Simulation summary

Task: estimate the DFT (PBEsol) result for Cl4 Cs2 K1 Li1 (P4mm).
Answer: D_calc 2.735 g/cm3, average distance from each atom to its closest neighbor 2.830 Å, unit-cell parameter a 4.983 Å, c lattice constant 11.10 Å and avg. NN distance at the K site (5 neighbors) 2.973 Å

Q: What does revTPSS give for CsCl-type RuAl?
A: The density of electronic states g(E) within roughly 0.2 eV on either side of the Fermi level is 0.783 states/eV per atom and the mean magnitude of the group velocity on the Fermi surface is 5.616 10⁵ m/s.

Q: What does DFT (PBEsol) give for h-WO3 (P6/mmm) (remark: doubtful: it includes the strain energy of another functional's geometry)?
A: The E − E(P1) is -10.74 meV per atom.

Q: What does MS2 give for B3 TiC (remark: doubtful)?
A: The hole effective mass (harmonic mean over directions) is 0.865 m_0.

Task: estimate the DFT (PBEsol) result for ZrNbCN (P4/mmm).
Answer: bulk modulus B 290 GPa

Q: What does DFT-LDA give for Ag2 Cd1 Mg1 (P4/mmm) (remark: doubtful)?
A: The mean magnitude of the group velocity on the Fermi surface is 13.31 10⁵ m/s.

Q: What does DFT (PBEsol) give for Au4 In7 Sb1 (Amm2) (under 1 GPa)?
A: The maximum first-shell Sb–neighbour separation r_max is 2.841 Å and the volumetric change is -1.295 %.

Task: estimate the DFT-LDA result for B2 CoFe (Pm-3m).
Answer: density of electronic states g(E) within roughly 0.2 eV on either side of the Fermi level 0.893 states/eV per atom, spin polarization near the Fermi level -69.65 % and maximum spin magnetic moment on a single atom 2.527 Bohr magnetons
In experiments on it, the ordered moment is 2.9 μB (for Fe, ordered alloy, neutron diffraction and magnetometer).

Q: What does HSE06@PBE give for O4 Si1 Sn1 (C2) (uniaxial ε_[100] = +2%, ε⊥ = 0)?
A: The calculated minimum vertical band gap is 4.663 eV.

Q: What does DFT (PBEsol) give for C15 TiCo2 ([001] axis strained uniaxially by +3%)?
A: The D_calc is 7.697 g/cm3, the average distance from each atom to its closest neighbor is 2.435 Å, the shortest Co nearest-neighbour distance is 2.300 Å, the maximum first-shell Co–neighbour separation r_max is 2.345 Å and the average Poisson strain is -0.895 %.

Task: estimate the DFT (PBE) result for NaW3O9 (P6/mmm).
Answer: density of electronic states g(E) within roughly 0.4 eV on either side of the Fermi level 0.143 states/eV per atom

Q: What does PET-OMat-S (machine-learned potential) give for Ca1 Sn1 (Cmcm) ([001] axis strained uniaxially by +1%)?
A: The mean atomic volume is 30.9 Å³/atom.

Q: What does PET-OMAD-S+D3(BJ) (machine-learned potential) give for Al1 As6 Ga2 In3 (P-4m2) ([100] axis strained uniaxially by +1.2%)?
A: The ΔE vs. the undeformed cell is 0.905 meV per atom and the uniaxial stress (+ tensile, − compressive) is 0.972 GPa.

Q: What does r2SCAN meta-GGA give for TaO (Pm-3m)?
A: The mean atomic volume is 12.4 Å³/atom.
Experimentally, TaO (Fm-3m) has a volume of 10.50 Å³/atom (diffraction).

Q: What does r2SCAN meta-GGA give for ZrPtS4 (P2/m) (remark: doubtful: it includes the strain energy of another functional's geometry)?
A: The ΔEf is -1.02 eV per atom.

Q: What does DFT (PBE) give for γ-Si3N4 (Fd-3m)?
A: The calculated energy band gap is 3.34 eV.
When it is measured, the band gap is 4.8 eV (cubic spinel, powder, soft X-ray absorption and emission spectroscopy).

Q: What does DFT (PBE) give for Ga1 In1 P2 (P3m1)?
A: The calculated minimum vertical band gap is 0.492 eV.
In experiments on Ga1 In1 P2 (alloy, F-43m), the band gap is 1.9 eV (295 K).

Q: What does DFT-LDA give for rocksalt GaN (Fm-3m) (remark: without LO-TO splitting)?
A: The maximum zone-center phonon frequency (no LO-TO splitting) is 260 cm⁻¹.
Experimentally, GaN (F-43m) has a highest zone-centre phonon of 552 cm⁻¹.

Q: What does PBEsol+U give for a sheet of GeTiO3 (remark: doubtful)?
A: The hole effective mass (harmonic mean over directions) is 1.096 m_0.

Task: estimate the DFT (PBE) result for NiC (Fm-3m).
Answer: D_calc 6.976 g/cm3, average distance from each atom to its closest neighbor 2.034 Å, unit-cell parameter a 4.068 Å and avg. NN distance at the Ni site (6 neighbors) 2.034 Å

Q: What does MACE-MPA-0 (machine-learned potential) give for PtNiAl3 (P3m1) (+3% biaxial strain in the (0001) plane)?
A: The ΔE vs. the undeformed cell is 21.06 meV per atom and the half-trace of the in-plane stress tensor (compression negative) is 7.162 GPa.

Q: What does MACE-MPA-0 (machine-learned potential) give for O4 Ta1 V1 (P21/c)?
A: The bulk modulus B is 202 GPa.

Q: What does PET-OMat-S (machine-learned potential) give for As2 Ga1 P1 Sb2 (Imm2)?
A: The ΔEf is 0.15 eV per atom.

Q: What does DFT (PBEsol) give for an isolated sheet of Ge1 S4 Sb2 (under an in-plane biaxial strain of -0.5%)?
A: The ΔE vs. the undeformed cell is 0.439 meV per atom.

Task: estimate the DFT (PBEsol) result for Al1 As1 In1 Sb1 (Pmm2) (at the lattice parameters of GaAlAsSb).
Answer: Voigt–Reuss–Hill shear modulus 25.25 GPa and Hill Young's modulus EH 68.82 GPa

Task: estimate the PET-MAD-S 1.6 (machine-learned potential) result for Ga1 In2 N1 Sb2 (P3m1).
Answer: ΔEf 0.10 eV per atom

Task: estimate the WC result for C1 V2 (Fd-3m).
Answer: density of electronic states g(E) within roughly 0.4 eV on either side of the Fermi level 0.934 states/eV per atom

Task: estimate the DFT (PBE) result for L12 MnNi3 ([111] axis strained uniaxially by -2%).
Answer: density of electronic states g(E) within roughly 0.2 eV on either side of the Fermi level 1.021 states/eV per atom, spin polarization near the Fermi level 2.57 %, maximum spin magnetic moment on a single atom 3.210 Bohr magnetons, ΔE vs. the undeformed cell 4.628 meV per atom and uniaxial stress (+ tensile, − compressive) -6.572 GPa
In experiments on unstrained MnNi3 (Pm-3m), the ordered moment is 3.18 μB (for Mn, ordered alloy, average Mn moment).

Q: What does DFT (PBEsol) give for KLaTiO4 (P4/nmm) (at 7.5 GPa) (remark: without LO-TO splitting)?
A: The maximum zone-center phonon frequency (no LO-TO splitting) is 897 cm⁻¹.

Task: estimate the DFT (PBEsol) result for Mg2 S1 Te1 (P3m1) ((0001) in-plane biaxial strain of +2%, no out-of-plane cell relaxation).
Answer: static dielectric constant κ 8.5

Q: What does r2SCAN+rVV10 give for an isolated sheet of Nb1 S6 W2 (under an in-plane biaxial strain of +2%)?
A: The density of electronic states g(E) within roughly 0.2 eV on either side of the Fermi level is 0.270 states/eV per atom.

Task: estimate the MACE-MPA-0 (machine-learned potential) result for Ge1 N4 O1 Se1 Si3 (P1) (ordered P1 structure with 54% unlike-atom pairs).
Answer: E − E(P1 order, 46% unlike pairs) 55.83 meV per atom